How well do first-principles methods describe K2NiF4-type Ba2ZrO4?

Volume: calculated: SevenNet-l3i5 (machine-learned potential) 17.55 Å³/atom; rVV10 17.36 Å³/atom; HSE06+D3 16.32 Å³/atom; AM05 16.68 Å³/atom; r2SCAN 16.95 Å³/atom; HSE06 16.8 Å³/atom; LDA 16.17 Å³/atom; PBE 17.3 Å³/atom; PBEsol 16.58 Å³/atom; LAK 17.38 Å³/atom; OFR2 16.62 Å³/atom; PET-OMAD-S (machine-learned potential) 16.65 Å³/atom; PET-MAD-S 1.6 (machine-learned potential) 16.91 Å³/atom; MS1 17.05 Å³/atom | expt.: 17.16 Å³/atom (diffraction)
Lattice constant c: calculated: PBEsol 13.39 Å; HSE06 13.42 Å; r2SCAN 13.47 Å; PBE 13.58 Å | expt.: 13.587 Å (diffraction)
Lattice constant a: calculated: PBEsol 4.173 Å; PBE 4.225 Å; HSE06 4.187 Å; r2SCAN 4.196 Å | expt.: 4.205 Å (diffraction)